DFT (r2SCAN) run on Ni8OSe15 (space group P1) finished: bulk modulus = 76 GPa
r2SCAN+U run on MnFeSnSb2(PO4)6 (space group R3) (remark: the magnetic order is undecided) finished: net moment = 0.26 μB per atom
r2SCAN+rVV10 run on SnMg26As18 (space group R-3m) finished: volume = 21.3 Å³ per atom
DFT (r2SCAN) run on Sc15Zr21B4C36 (space group P4mm) finished: net moment = 0.00 μB per atom
a hybrid's calculation of manganese's light (HSE06 ΔSCF on r2SCAN+U's structure, scaled to measurement) run on Mg27Te16Se7S4 (space group R3m) finished: energy of Mn²⁺'s emission = 2.29 eV
DFT (r2SCAN) run on 211 MAX phase AlZr2C finished: net moment = 0.00 μB per atom
r2SCAN+rVV10 run on Ta3S4 (space group P-3m1) finished: volume = 16.9 Å³ per atom
r2SCAN+rVV10 run on La3SbTe3 (space group P213) finished: net moment = 0.00 μB per atom
derived from HSE06, and from the study of self-trapping (r2SCAN, with the carrier's self-interaction removed), with any spin-orbit correction run on Zn8N3H8O2F11 (space group P1) finished: theoretical band gap, with any spin-orbit shift, less the depth of the self-trapped hole's level = 2.71 eV
hybrid DFT (HSE06) run on orthorhombic bismuth vanadate finished: theoretical least direct gap = 3.73 eV
r2SCAN+rVV10 run on NiSc2Si (space group Fm-3m) finished: density = 4.45 g/cm³, energy above competing phases = 173 meV/atom, cohesive energy = 5.11 eV/atom, states at Fermi level = 0.45 per eV per atom
DFT (r2SCAN) run on ZrAlCuSiN4 (space group Pc) finished: theoretical band gap = 2.14 eV
r2SCAN+rVV10 run on Ir2Si3Se3 (space group R-3) finished: net moment = 0.00 μB per atom
DFT (r2SCAN) run on RhRu3 (110) surface (space group P21/m) finished: work function = 4.87 eV
DFT (r2SCAN) run on Th5N6F2 (space group R-3m) finished: energy of formation = -2.43 eV per atom
r2SCAN+rVV10 run on Nb7MnS16 (100) surface (space group Pmma) finished: surface energy = 0.19 J/m²